{"formula": "BaHgZn2Ga", "sg": "Imm2", "case": "at 2 GPa", "xc": "DFT-HSE06", "remark": "without LO-TO splitting", "highest optical phonon frequency at Γ [1/cm]": 173}
{"formula": "MoLi2NaF6", "sg": "R-3", "case": "uniaxial strain ε = +3% along [0001]", "xc": "LC-ωPBE", "remark": "without LO-TO splitting", "highest optical phonon frequency at Γ [1/cm]": 529}
{"formula": "beta-GaSe", "xc": "HSE06+D3(BJ)", "remark": "without LO-TO splitting", "highest optical phonon frequency at Γ [1/cm]": 319, "experiment": "highest zone-centre phonon = 306.4 cm⁻¹ (hexagonal layered (beta), single crystal, Raman scattering)"}
{"formula": "ZnCu2SiS2Te2", "sg": "C2", "case": "+1.5% biaxial (001) strain at constant perpendicular cell length", "xc": "DFT-r2SCAN", "remark": "without LO-TO splitting", "highest optical phonon frequency at Γ [1/cm]": 438}
{"formula": "In2PAs", "sg": "P3m1", "case": "ε_biax = -2.4% in the (0001) plane", "xc": "SevenNet-0 (machine-learned potential)", "remark": "without LO-TO splitting", "highest optical phonon frequency at Γ [1/cm]": 308}
{"formula": "AuBaO2", "sg": "P6_3/mmc", "case": "shear strain of +2.25% between the [0001] and [11-20] directions", "xc": "MACE-MPA-0 (machine-learned potential)", "remark": "without LO-TO splitting", "highest optical phonon frequency at Γ [1/cm]": 650}
{"formula": "Zn2Hg3Se2Te3", "sg": "R3m", "xc": "DFT-PBEsol", "remark": "without LO-TO splitting", "highest optical phonon frequency at Γ [1/cm]": 212}
{"formula": "HfPtZn", "sg": "Cmcm", "xc": "SevenNet-l3i5 (machine-learned potential)", "remark": "without LO-TO splitting", "highest optical phonon frequency at Γ [1/cm]": 218}
{"formula": "NdCsO2", "sg": "R-3m", "case": "P = 8 GPa", "xc": "SevenNet-0+D3(BJ) (machine-learned potential)", "remark": "without LO-TO splitting", "highest optical phonon frequency at Γ [1/cm]": 465}
{"formula": "SnPd2Ti", "sg": "I4/mmm", "xc": "PET-MAD-S 1.6 (machine-learned potential)", "remark": "without LO-TO splitting", "highest optical phonon frequency at Γ [1/cm]": 202}
{"formula": "SrHgSn", "sg": "P63mc", "xc": "DFT-r2SCAN", "remark": "without LO-TO splitting", "highest optical phonon frequency at Γ [1/cm]": 137}
{"formula": "ZnCd5S4Se2", "sg": "Pmm2", "xc": "SevenNet-0 (machine-learned potential)", "remark": "without LO-TO splitting", "highest optical phonon frequency at Γ [1/cm]": 268}
{"formula": "r-BN", "case": "uniaxial strain ε = +3% along [11-20]", "xc": "r²SCAN+rVV10", "remark": "without LO-TO splitting", "highest optical phonon frequency at Γ [1/cm]": 1327, "experiment": "unstrained BN (rhombohedral, ABC stacking, R3m): highest zone-centre phonon = 1366 cm⁻¹ (powder, Raman spectroscopy)"}
{"formula": "AlPtMg2", "sg": "P6_3/mmc", "xc": "DFT-HSE06", "remark": "without LO-TO splitting", "highest optical phonon frequency at Γ [1/cm]": 344}
{"formula": "AlMo", "sg": "Pmma", "xc": "EAM (force field)", "remark": "without LO-TO splitting", "highest optical phonon frequency at Γ [1/cm]": 278}
{"formula": "GaSeF", "sg": "C2/m", "xc": "rVV10", "remark": "without LO-TO splitting", "highest optical phonon frequency at Γ [1/cm]": 503}
{"formula": "SrO4Br2", "sg": "Ccce", "case": "using the SrO4Cl2 cell parameters", "xc": "vdW-DF-cx", "remark": "doubtful: it relaxed to a cell whose proportions differ from the given one's by over 8%; without LO-TO splitting", "highest optical phonon frequency at Γ [1/cm]": 690}
{"formula": "H4SnAs2F2", "sg": "C2/m", "xc": "HSE06+D3(BJ)", "remark": "without LO-TO splitting", "highest optical phonon frequency at Γ [1/cm]": 2333}
{"formula": "Ge3SnC4", "sg": "Pm", "xc": "DFT-HSE06", "remark": "without LO-TO splitting", "highest optical phonon frequency at Γ [1/cm]": 1137}
{"formula": "PdV5", "sg": "Cmmm", "case": "P = 1.5 GPa", "xc": "DFT-PBEsol", "remark": "without LO-TO splitting", "highest optical phonon frequency at Γ [1/cm]": 294}
{"formula": "Bi2Si2O7", "sg": "C2/m", "xc": "r²SCAN+D3(BJ)-ATM", "remark": "without LO-TO splitting", "highest optical phonon frequency at Γ [1/cm]": 1051}
{"formula": "BaCa2Zn2", "sg": "Cmmm", "xc": "HSE12s", "remark": "without LO-TO splitting", "highest optical phonon frequency at Γ [1/cm]": 166}
{"formula": "MgCa", "sg": "Pm-3m", "xc": "BEEF-vdW", "remark": "without LO-TO splitting", "highest optical phonon frequency at Γ [1/cm]": 206}
{"formula": "WTiSeTe3", "sg": "P3m1", "xc": "rVV10", "remark": "without LO-TO splitting", "highest optical phonon frequency at Γ [1/cm]": 265}
{"formula": "In4NSb3", "sg": "R3m", "xc": "DFT-r2SCAN", "remark": "without LO-TO splitting", "highest optical phonon frequency at Γ [1/cm]": 503}
{"formula": "Li2LuO6Br", "sg": "R-3", "case": "at 8 GPa", "xc": "DFT-r2SCAN", "remark": "doubtful: two programs disagree under PBEsol; without LO-TO splitting", "highest optical phonon frequency at Γ [1/cm]": 745}
{"formula": "RuInAgH6", "sg": "P312", "xc": "DFT-r2SCAN", "remark": "without LO-TO splitting", "highest optical phonon frequency at Γ [1/cm]": 1817}
{"formula": "TiN", "sg": "P-62m", "xc": "WC", "remark": "without LO-TO splitting", "highest optical phonon frequency at Γ [1/cm]": 708}
{"formula": "TiIn2ZnO6", "sg": "R3", "case": "uniaxial strain ε = -3% along [0001]", "xc": "DFT-PBEsol", "remark": "without LO-TO splitting", "highest optical phonon frequency at Γ [1/cm]": 666}
{"formula": "BaGeN2", "sg": "P4/nmm", "xc": "SevenNet-0 (machine-learned potential)", "remark": "without LO-TO splitting", "highest optical phonon frequency at Γ [1/cm]": 605}
{"formula": "Na2CsP", "sg": "R-3m", "xc": "PET-MAD-S 1.6 (machine-learned potential)", "remark": "without LO-TO splitting", "highest optical phonon frequency at Γ [1/cm]": 237}
{"formula": "Al3InP3As", "sg": "Amm2", "xc": "DFT-r2SCAN", "remark": "without LO-TO splitting", "highest optical phonon frequency at Γ [1/cm]": 417}